Calculated properties

crystal  symmetry  system  theory  remark  result  expt.
CaPd4In2Sn  R-3m  -  PBEsol  -  average volume per atom 18.0 Å3/atom  -
Sn2Pt5  No. 123  under uniaxial strain of +2% in the [110] direction, other dimensions fixed  HSE06  -  N(E) within ~0.2 eV of E_F 0.165 states/eV per atom  -
SnVS3Se  No. 46  biaxially strained by +1% in the (001) plane  PBEsol  -  a-axis lattice constant 7.830 Å; b-axis lattice constant 10.39 Å; lattice parameter c 6.506 Å; crystal density 4.327 g/cm^3; average nearest-neighbor distance 2.404 Å; shortest bond length from Se to its first coordination sphere 2.530 Å  -
TaMn2Ga  P4/mmm  +3.6% biaxial strain in the (001) plane, other dimensions held  r2SCAN  -  N(E) within ~0.2 eV of E_F 0.604 states/eV per atom; mean Fermi velocity ⟨v_F⟩ 3.532 10⁵ m/s; spin polarisation in the vicinity of the Fermi level 21.90 %  -
AsS  No. 186  -  r2SCAN  doubtful: it includes the strain energy of another functional's geometry  energy relative to the C2/c phase 612.5 meV atom⁻¹  -
Li2NbF6  P-31m  -  r²SCAN+D3(BJ)  -  average volume per atom 10.5 Å3/atom  volume 10.95 Å³/atom (diffraction)
Ga4AlAs3Sb2  Imm2  +1.5% biaxial strain in the (100) plane  r2SCAN  -  average volume per atom 25.7 Å3/atom  -
IrSb  No. 225  -  r²SCAN+SOC  -  N(E) within ~0.2 eV of E_F 0.529 states/eV per atom; mean Fermi velocity ⟨v_F⟩ 6.705 10⁵ m/s; energy relative to the P63/mmc phase 391.8 meV atom⁻¹  -